Simulation summary

## AlBN2 in P-4m2, +1% biaxial strain in the (110) plane
hybrid DFT (HSE06) results
calculated VBM–CBM gap: 4.40 eV

## monoclinic ordered InSe0.25S0.75 in Pm
HSE06@PBE results
calculated VBM–CBM gap: 1.28 eV

## orthorhombic K4PbI6 in Pbam
HSE06@PBE results
calculated VBM–CBM gap: 3.85 eV

## CrFeCl4 in Cm
r2SCAN+rVV10 results
calculated VBM–CBM gap: 0.00 eV

## hexagonal SnSSe in P6_3mc, under biaxial strain of +1.5% in the (0001) plane
GW (G0W0@PBE) results
calculated VBM–CBM gap: 1.11 eV
expt.: SnSSe (alloy, P-3m1): band gap = 1.59 eV (nanostructure, diffuse reflectance)

## tetragonal ordered Sn0.25Ge0.75 in P-4m2
r2SCAN+rVV10 results
calculated VBM–CBM gap: 0.00 eV

## WSSe, two-dimensional structure, in-plane ε_xx = ε_yy = +0.8%
PBE0@PBE results
calculated VBM–CBM gap: 2.88 eV

## cubic NiAg in Pm-3m
revPBE results
calculated VBM–CBM gap: 0.00 eV